Simulation summary

VCu5Al2 (space group Pmmm, #47), neutral aluminum-on-copper antisite (Al_Cu) (next to 4 Al, 2 Cu and 2 V), 32-atom cell; r2SCAN; mean outward NN displacement Δr around the defect: 0.073 Å; maximum displacement of a host atom from its unrelaxed position: 0.154 Å
Cd2ZnS2Te (space group Cm, #8); HSE06; formation enthalpy: -0.72 eV per atom
Pd8Si2P (space group P-1); HSE06; density of electronic states g(E) within roughly 0.4 eV on either side of the Fermi level: 0.248 states/eV per atom
Pd3In (space group Pmmn, #59); r2SCAN; mean atomic volume: 16.0 A^3/atom
YGa6AlN8 (space group P-42m, #111), neutral native aluminum interstitial (Al_i), 32-atom cell; HSE06; theoretical width of the largest electronic gap close to EF: 0.867 eV; theoretical HOMO-LUMO energy gap ΔEHL: 0.831 eV; net spin magnetic moment per cell: 1 μ_B; largest local spin magnetic moment μ_spin: 0.177 μ_B
HgP2 (space group P-3m1, #164), neutral phosphorus vacancy defect (v_P), 27-atom cell, P-rich; LDA (remark: doubtful: it includes the strain energy of another functional's geometry); formation enthalpy: 1.93 eV
Mo3WRh8 (space group Cm); SevenNet-0 (machine-learned potential); mean atomic volume: 14.6 A^3/atom
Ca6FeN5 (space group P6_3/mcm, #193), neutral native nitrogen interstitial (N_i), 24-atom cell; HSE06; density of electronic states g(E) within roughly 0.4 eV on either side of the Fermi level: 0.137 states/eV per atom; spin polarisation in the vicinity of the Fermi level: 99.99 %; net spin magnetic moment per cell: 5 μ_B; largest local spin magnetic moment μ_spin: 2.198 μ_B
Hf3Zr3MnSn2 (space group P31m); r2SCAN; density of electronic states g(E) within roughly 0.4 eV on either side of the Fermi level: 0.934 states/eV per atom
MnIr5 (space group Cmmm), (010) surface, 22.7 Å film; rMS-RPBEl (remark: doubtful: it includes the strain energy of another functional's geometry); specific surface energy: 3.10 J/m^2
Fe3Ni8 (space group C2/m, #12); PBEsol; formation enthalpy: -0.06 eV per atom
(010)-oriented ordered Cd0.75Zn0.25S0.75Te0.25 surface (space group Cm, #8), 10.3 Å film; PBEsol; E_vac − E_VBM: 5.66 eV
Ba2GeO2Te2 (space group P21/m), (110) surface, 9.3 Å film; HSE06; E_vac − E_VBM: 3.47 eV
(001)-oriented VCr2Pt8 surface (space group Immm, #71), 11.5 Å film; vdW-DF2; net spin moment: 0.50 Bohr magnetons per atom
rhombohedral LaGaO3 (space group R-3c), Pb substituting for Ga, 1 in 8; DD-RSH-CAM; theoretical width of the largest electronic gap close to EF: 2.806 eV; theoretical HOMO-LUMO energy gap ΔEHL: 1.772 eV; net spin magnetic moment per cell: 1 μ_B; largest local spin magnetic moment μ_spin: 0.229 μ_B; vs experimental value: undoped LaGaO3 (Pnma): band gap = 4.4 eV
(101)-oriented Rb2Hg2SnI4 surface (space group I4/mmm, #139), 18.8 Å film; HSE06; mean NN distance: 3.256 Å; slab thickness between the outermost nuclei: 16.59 Å; shortest interatomic distance: 3.005 Å
Mg2ZnO3 (space group Cmmm), (010) surface, 12.7 Å film; r2SCAN; E_vac − E_VBM: 4.52 eV
(010)-oriented CaMgCu surface (space group P2_1/c, #14), 8.5 Å film; r2SCAN; work function φ: 3.16 eV
(10-11)-oriented Ir2Pd3 surface (space group R-3m, #166), 4.7 Å film; SevenNet-l3i5 (machine-learned potential); specific surface energy: 1.36 J/m^2
IrNi7GeSi7 (space group Pm); rMS-RPBEl (remark: doubtful: it includes the strain energy of another functional's geometry); formation enthalpy: -0.49 eV per atom
Sn3Ge2 (space group Cm); WC; density of electronic states g(E) within roughly 0.4 eV on either side of the Fermi level: 0.446 states/eV per atom
Ti4Fe5Ga (space group P4/mmm, #123); r2SCAN; unit-cell parameter a: 2.932 Å; lattice constant c: 14.48 Å; density: 7.208 g/cm^3; mean NN distance: 2.509 Å; shortest interatomic distance: 2.487 Å
ordered ScTa0.5Nb0.5O4 (space group I-4, #82); PBEsol; theoretical energy gap: 3.38 eV
(001)-oriented pyrite-type GeN2 surface, 4.7 Å film; rev-vdW-DF2; theoretical energy gap: 0.86 eV